DFT results

[PBEsol] pyrochlore Bi2Ir2O7: mean atomic volume = 12.5 Å3/atom
[PET-OMAD-S (machine-learned potential)] Ba4Mg3Li [P4/mmm, No. 123]: mean atomic volume = 39.6 Å3/atom
[HSE06] Ba2HgMoO6 [Fm-3m, No. 225]: mean atomic volume = 15.0 Å3/atom
[r2SCAN] Hf3SiO [Cmcm, No. 63]: mean atomic volume = 15.7 Å3/atom
[r2SCAN] Al [Pm-3n]: mean atomic volume = 16.3 Å3/atom [measured: Al (Fm-3m): volume 16.41 Å³/atom (diffraction)]
[PET-OMat-S (machine-learned potential)] Zr4V5 [I4/mmm, No. 139]: mean atomic volume = 17.7 Å3/atom
[PET-OMat-S (machine-learned potential)] Li3Ba2SrAsSb2 [Amm2]: mean atomic volume = 30.2 Å3/atom
[PBEsol] Ti2NiSi2 [P4/mbm, No. 127]: mean atomic volume = 13.6 Å3/atom